Computed values

compound; symmetry; case; functional; remark; result; lab value
LaFeTi2O6; I-42m; -; MACE-MPA-0 (machine-learned potential); -; cell volume per atom 11.7 Å³/atom; -
WMoS2Se2; P3m1; [11-20] axis strained uniaxially by +1%; PBE+D3(BJ); -; "lattice parameter along the a axis 3.217 Å; c-axis length 12.38 Å; calculated density 7.464 g/cm³; average nearest-neighbor distance 2.446 Å; minimum distance from S to its nearest neighbors 2.401 Å; maximum first-shell S–neighbour separation r_max 2.417 Å"; -
Hf5Nb3; Pm; -; LDA; -; DOS near E_F (about ±0.2 eV) 1.156 states/eV per atom; -
SnPt2S6; P-31m; +1% biaxial strain in the (0001) plane; GLLB-SC; -; CBM effective mass 0.72 m₀; -
LiNbO3; P21/c; -2.25% uniaxial strain along [100], other dimensions held; r2SCAN+rVV10; -; computed lowest direct bandgap 3.897 eV; unstrained LiNbO3 (R3c): smallest direct gap 4.12 eV (optical absorption)
EuSi2; I41/amd; -; revPBE; -; magnetization M 2.28 Bohr magnetons per atom; -
CdZn3O4; Amm2; -; GGA-PBE; -; cell volume per atom 14.1 Å³/atom; -
HfSnSe4; Imma; -; GGA-PBEsol; -; cell volume per atom 25.7 Å³/atom; -
InSc2AlSe6; R3; -; LDA; -; harmonic mean of the directional hole effective masses 0.884 m₀; -
HfZrTiN3; P3m1; -0.8% biaxial strain in the (0001) plane; r²SCAN; -; "DOS near E_F (about ±0.4 eV) 0.339 states/eV per atom; E_strained − E_unstrained 2.454 meV atom⁻¹; mean biaxial stress (tension positive) -4.271 GPa"; -
Fe4Co3Pt; P4/mmm; -; r2SCAN+rVV10; doubtful: it includes the strain energy of another functional's geometry; formation energy from the elements -0.20 eV/atom; -
anti-Ruddlesden–Popper Ca4As2O; I4/mmm; -1% uniaxial strain along [001]; GGA-PBEsol; -; "harmonic mean of the directional hole effective masses 0.387 m₀; E_strained − E_unstrained 0.807 meV atom⁻¹; uniaxial stress (tension positive) -1.097 GPa"; -
gamma-copper(I) bromide; F-43m; [110] axis strained uniaxially by +0.8%; GGA-PBE; -; computed E_gap 0.53 eV; unstrained CuBr (γ, F-43m): band gap 2.91 eV (298 K, direct)
Ga3AsSb2; P3m1; -; PET-OMAD-S (machine-learned potential); -; formation energy from the elements -0.16 eV/atom; -
GeBiSbSe4; -; 2D sheet; rev-vdW-DF2; doubtful; electron affinity (EA) 5.07 eV; -
Al2SeS; P-6m2; -; PET-OMAD-S+D3(BJ) (machine-learned potential); -; formation energy from the elements -0.74 eV/atom; -